## lanthanum sesquioxide (P-3m1, No. 164), lattice fixed to that of Pu2O3
r²SCAN results
bulk elastic modulus: 185 GPa
expt.: La2O3 (P-3m1): bulk modulus = 113 GPa (powder, high-pressure equation of state)

## Al3CuRu (I4mm, No. 107)
r²SCAN results
volume: 13.5 Å3/atom

## YScSe (P4/nmm), -1.6% biaxial strain in the (001) plane
OFR2 results
theoretical energy band gap: 0.00 eV

## AgCaAs2 (P4/nmm, No. 129)
r²SCAN results
remark: doubtful: it relaxed to a cell whose proportions differ from the given one's by over 8%; without LO-TO splitting
top zone-centre optical mode: 182 cm-1

## Re2V2S3Te5 (P3m1, No. 156), lattice fixed to that of Mo2Re2S3Te5
HSE results
theoretical energy band gap: 0.00 eV

## OsCrNb4B4 (P4/m, No. 83)
HSE results
volume: 11.5 Å3/atom

## Fe2RuSr3Se9 (P-3m1, No. 164)
DFT-LDA results
DOS within ~0.4 eV of EF: 1.018 states/eV per atom
spin polarization near the Fermi level: -17.17 %
max. atomic spin moment ms: 2.288 μB

## Cd4Au3 (I4/mmm, No. 139)
PET-OMat-S (machine-learned potential) results
lowest optical-branch frequency at the BZ center (negative for an imaginary mode): 29.33 cm-1

## Al5Ag4Ni (P3m1, No. 156), (0001) biaxial strain, ε = -2%
r²SCAN results
DOS within ~0.2 eV of EF: 0.350 states/eV per atom
strain-induced change in total energy: 7.747 meV per atom
⟨σ∥⟩ (tension positive): -3.825 GPa

## Pb5HgS4Se2 (P-6m2)
HSE results
volume: 32.6 Å3/atom

## Rh3Ir5 (I-4m2)
DFT-LDA results
DOS within ~0.2 eV of EF: 1.064 states/eV per atom

## Sn2PbCaO6 (Fm-3m, No. 225)
DFT-LDA results
remark: doubtful: it includes the strain energy of another functional's geometry
E_f: -1.99 eV atom⁻¹

## InAlZr4 (Pm, No. 6)
DFT-LDA results
DOS within ~0.4 eV of EF: 0.982 states/eV per atom

## TiMnLaSi2 (I-4m2, No. 119)
GGA-PBEsol results
volume: 17.9 Å3/atom

## Al3Ga3In2As8 (P3m1, No. 156), (10-10) biaxial strain, ε = -1.6%
HSE results
volume: 23.7 Å3/atom

## Ti4Ge3O (Cmmm, No. 65)
PBEsol+U results
volume: 15.5 Å3/atom